Calculated properties

Co2NbGe2 (space group P4/mbm) was studied in PBEsol, where its average volume per atom equals 12.9 Å^3/atom.

Ni2AuAl (space group F-43m) was studied in r²SCAN, where its average volume per atom equals 12.9 Å^3/atom.

Within PET-OMat-S+D3(BJ) (machine-learned potential), silicon ditelluride (SiTe2) (space group I4/mcm) is found to have an average volume per atom of 34.2 Å^3/atom.

Within PBEsol, VMoNi8 (space group P4/m) (+0.8% uniaxial strain along [100]) is found to have an average volume per atom of 11.0 Å^3/atom.

La2Sc4P2S (space group Cm) was studied in r2SCAN+D3(BJ), where its average volume per atom equals 22.6 Å^3/atom.

C2Cl4N3P (space group Cmcm) (+1% biaxial strain in the (001) plane) was studied in HSE06+D3, where its average volume per atom equals 20.9 Å^3/atom.

LaYCu4Si4 (space group Cmmm) was studied in PBEsol, where its average volume per atom equals 15.9 Å^3/atom.

Rb2GeBr3Cl2I (space group Cm) (Cm order with 50% unlike pairs) was studied in PET-MAD-S 1.6 (machine-learned potential), where its average volume per atom equals 32.8 Å^3/atom.

Y4Ag2ZnGa (space group R-3m) was studied in SevenNet-0 (machine-learned potential), where its average volume per atom equals 23.8 Å^3/atom.

Within PET-OMat-S (machine-learned potential), B2 CuZr is found to have an average volume per atom of 17.4 Å^3/atom.

Within r2SCAN0, SrSiO3 (space group Pm-3m) is found to have an average volume per atom of 9.6 Å^3/atom. In experiments on SrSiO3 (C2/c), the volume is 14.87 Å³/atom (293 K, diffraction).

Within r²SCAN, Nb2Co3Ir (space group R-3m) is found to have an average volume per atom of 13.3 Å^3/atom.

Si7Ge2Sn5 (space group R3m) (at 3 GPa) was studied in GFN1-xTB (tight binding), where its average volume per atom equals 24.9 Å^3/atom.

LaCu4Sn2 (space group I4/mcm) was studied in vdW-DF3-opt1, where its average volume per atom equals 17.9 Å^3/atom.

Within r²SCAN, AuAsSe (space group P21/m) (at 4.5 GPa) is found to have an average volume per atom of 19.6 Å^3/atom.

antiperovskite Sc3InN (space group Pm-3m) (at 1.5 GPa) was studied in r²SCAN, where its average volume per atom equals 17.6 Å^3/atom. As measured, Sc3InN (Pm-3m) at ambient pressure has a volume of 17.60 Å³/atom (diffraction).

Within r2SCAN+D3(BJ), C3H5N9 (space group P-1) (+1.5% biaxial strain in the (001) plane) is found to have an average volume per atom of 9.7 Å^3/atom. Experiment gives unstrained C3H5N9 (P-1) a volume of 9.92 Å³/atom (150 K, diffraction).

lead sulfide (PbS) (space group Amm2) was studied in PET-OMAD-S (machine-learned potential), where its average volume per atom equals 28.8 Å^3/atom. Experiment gives PbS (Fm-3m) a volume of 26.15 Å³/atom (diffraction).

Within SOGGA11, CuGe2SSe2 (space group P3m1) is found to have an average volume per atom of 18.2 Å^3/atom.

FeNiMn2O6 (space group R3) was studied in r²SCAN (remark: not the ground state), where its average volume per atom equals 9.6 Å^3/atom.

In4Ga2AlAs7 (space group C2) (-0.8% biaxial strain in the (001) plane) was studied in PBEsol, where its average volume per atom equals 25.5 Å^3/atom.

MgMnRu4Ga2 (space group P4/mmm) (at 5 GPa) was studied in PET-OMat-S (machine-learned potential), where its average volume per atom equals 13.6 Å^3/atom.

Within HSE06+D3, C18H10F6 (space group P-1) (at 2 GPa) is found to have an average volume per atom of 9.1 Å^3/atom. In experiments on C18H10F6 (P-1) at ambient pressure, the volume is 10.45 Å³/atom (183 K, diffraction).

Within r²SCAN, Ti2Fe3Al (space group P4/mmm) (+2% uniaxial strain along [001]) is found to have an average volume per atom of 12.4 Å^3/atom.

CaTiIrAl (space group P4/nmm) (-1.5% biaxial strain in the (110) plane) was studied in r²SCAN, where its average volume per atom equals 17.0 Å^3/atom.

In2Ga3As2Bi3 (space group Imm2) (+0.75% biaxial strain in the (001) plane) was studied in r²SCAN, where its average volume per atom equals 30.7 Å^3/atom.

Nb2Rh2GaBi (space group I-42d) was studied in r²SCAN, where its average volume per atom equals 19.2 Å^3/atom.

RbKCu2C4 (space group P-4m2) was studied in PET-OMAD-S (machine-learned potential), where its average volume per atom equals 23.0 Å^3/atom.

arsenic trisulfide (As2S3) (space group Pnma) was studied in r2SCAN+D3(BJ), where its average volume per atom equals 21.8 Å^3/atom. Experiment gives As2S3 (P21/c) a volume of 23.14 Å³/atom (diffraction).

Within r2SCAN+rVV10, SrGe2I6 (space group C2/m) is found to have an average volume per atom of 39.2 Å^3/atom.

Within PBEsol, MoTa2Nb4 (space group C2/m) is found to have an average volume per atom of 17.2 Å^3/atom.

In5GaAs3Sb3 (space group Pmm2) was studied in PET-OMat-S (machine-learned potential), where its average volume per atom equals 31.9 Å^3/atom.